DFT results

[PET-OMat-S (machine-learned potential)] Rh4MoZr5 (P4/mmm): volume = 18.0 Å³/atom
[DFT (r2SCAN)] orthorhombic InAgSe2: volume = 28.1 Å³/atom; vs lab value: InAgSe2 (I-42d): volume = 27.00 Å³/atom (diffraction)
[HSEsol] B20 AlPt: volume = 14.2 Å³/atom
[DFT (LDA)] ordered BeGeP0.5Sb0.5As (C2): volume = 19.7 Å³/atom
[PET-MAD-S 1.6 (machine-learned potential)] InTi4 (Immm): volume = 18.0 Å³/atom
[rev-vdW-DF2] Al5GaS6 (Cm): volume = 21.9 Å³/atom
[GAM] Ga2LiSc2 (P4/mbm) (remark: doubtful: it relaxed to a cell whose proportions differ from the given one's by over 8%): volume = 19.5 Å³/atom
[DFT-PBEsol] CoAu8 (I4/mmm) (remark: not the ground state): volume = 16.4 Å³/atom
[DFT (r2SCAN)] InZnLa6 (I4/mmm): volume = 32.9 Å³/atom
[PET-OMat-S (machine-learned potential)] AgSbSeS2 (Cm): volume = 26.2 Å³/atom
[DFT-PBEsol] AlGa3NPAs2 (Cm): volume = 18.6 Å³/atom
[DFT-PBEsol] RhNbAs (Pnma): volume = 15.1 Å³/atom